Q: What does MACE-MPA-0 (machine-learned potential) give for the (100) surface plane of plutonium osmium silicide PuOs₂Si₂ (I4/mmm, No. 139) (8.2 Å thick layer)?
A: The γ_surf is 2.14 J/m2.

Q: What does HSEsol give for the (110) surface plane of Y-Sc-Al compound YSc₂Al (P4mm, No. 99) (11.7 Å thick layer) (remark: doubtful: it includes the strain energy of another functional's geometry)?
A: The γ_surf is 1.17 J/m2.

Task: estimate the PBEsol+DMFT result for Zr2Fe3Ge (P63/mmc).
Answer: largest long-lived d-shell local moment in the paramagnetic state 1.160 μB and max. d-shell μ_inst 2.081 μB

Q: What does r2SCAN+D3(BJ) give for Zr₂TiGeO₈(100) surface (Cmmm, No. 65) (9.9 Å thick layer)?
A: The γ_surf is 1.32 J/m2.

Task: estimate the r2SCAN+SOC result for As(Si) in GeSiC (I4̄m2, No. 119) (1/10 substitution).
Answer: near-Fermi-level density of states (DOS, window half-width ≈ 0.4 eV) 0.128 states/eV per atom

Q: What does LDA+SOC give for the (001) surface plane of In-Sn compound InSn₂ (I4/mmm, No. 139) (22.1 Å thick layer)?
A: The work function Φ is 4.30 eV.

Q: What does WC give for Cu₂SiSeTe₂(010) surface (Cmc2₁, No. 36) (10.5 Å thick layer)?
A: The VBM depth below vacuum is 4.69 eV.

Q: What does GGA-PBEsol give for a thin film exposing the (001) face of titanium oxide Ti₅O₂ (~8 Å thick)?
A: The theoretical band-gap energy is 0.00 eV.

Task: estimate the GGA-PBEsol result for the (001) surface of PdIn4 (P4/nbm) (11.6 Å film).
Answer: average nearest-neighbor distance ⟨d_NN⟩ 2.752 Å, film thickness (nucleus to nucleus) 8.658 Å and minimum atomic pair distance r_min 2.738 Å

Task: estimate the WC result for the palladium silver gold antimonide Pd₂AgAuSb₈ (I4/mmm, No. 139).
Answer: near-Fermi-level density of states (DOS, window half-width ≈ 0.4 eV) 0.398 states/eV per atom

Q: What does HSEsol give for V(Ti)⁰ (13-fold site) in Ti-Co-Ga compound Ti₆CoGa₂ (P6̄2m, No. 189) (27-atom host supercell)?
A: The near-Fermi-level density of states (DOS, window half-width ≈ 0.4 eV) is 0.657 states/eV per atom.

Task: estimate the r²SCAN result for the copper indium sulfide CuInS₂ (Pnma, No. 62).
Answer: CBM effective mass 0.11 m_0
In experiments on CuInS2 (I-42d), the electron mass is 0.16 m_e.

Task: estimate the r²SCAN result for the (111) surface plane of calcium rhodium boride Ca₂Rh₆B (Fm3̄m, No. 225) (9.3 Å thick layer).
Answer: average nearest-neighbor distance ⟨d_NN⟩ 2.257 Å, film thickness (nucleus to nucleus) 7.775 Å and minimum atomic pair distance r_min 2.069 Å

Q: What does r²SCAN give for the magnesium hafnium zirconium nitride Mg₃HfZr₂N₆ (C2/m, No. 12)?
A: The volume per atom is 11.3 Å^3/atom.

Task: estimate the DD-r2SCANH result for Pb(Si) in Sr₂ZnSi₂O₇ (P4̄2₁m, No. 113) (1/8 substitution).
Answer: theoretical widest DOS gap near the Fermi level E_F 6.071 eV and theoretical energy of the lowest unoccupied state relative to the highest occupied state 6.071 eV

Task: estimate the GGA-PBEsol result for the (100) surface plane of Au-Ag-Cu compound Au₅Ag₂Cu (I4/mmm, No. 139) (10.0 Å thick layer).
Answer: γ_surf 1.23 J/m2

Q: What does GGA-PBEsol give for the (101) surface plane of copper zinc bromide Cu₂ZnBr₄ (I4̄2m, No. 121) (5.0 Å thick layer)?
A: The CBM depth below vacuum is 3.39 eV.

Task: estimate the GGA-PBEsol result for ordered Ba₁.₅Sr₁.₂₅Ca₀.₂₅Mg (C2/m, No. 12).
Answer: enthalpy of formation -0.02 eV atom⁻¹

Q: What does optB86b-vdW give for the (112̄0) surface plane of tantalum niobium carbide TaNbC (P3m1, No. 156) (6.2 Å thick layer) (remark: doubtful: it includes the strain energy of another functional's geometry)?
A: The γ_surf is 3.67 J/m2.

Task: estimate the GGA-PBEsol result for Sc(In)⁰ in Sc-Au-In compound Sc₅Au₄In (P4/mmm, No. 123) (40-atom host supercell).
Answer: near-Fermi-level density of states (DOS, window half-width ≈ 0.4 eV) 0.941 states/eV per atom

Task: estimate the GGA-PBEsol result for a thin film exposing the (100) face of Pt-Zn compound PtZn₃ (t ≈ 8 Å, outermost Pt atoms replaced with Pd) (remark: doubtful).
Answer: work function Φ 4.56 eV

Task: estimate the r²SCAN result for the Rh-Au-In compound RhAuIn₄ (P4/mmm, No. 123).
Answer: volume per atom 22.3 Å^3/atom

Q: What does LDA give for V(Mo)⁰ in a sheet of ordered W₀.₅Mo₀.₅S₂ (24-atom host supercell)?
A: The CBM depth below vacuum is 5.83 eV.

Task: estimate the PBEsol+D3(BJ) result for Se(Sb) in K₄Cu₂SbBi (Amm2, No. 38) (1/4 substitution) (remark: doubtful).
Answer: theoretical widest DOS gap near the Fermi level E_F 0.288 eV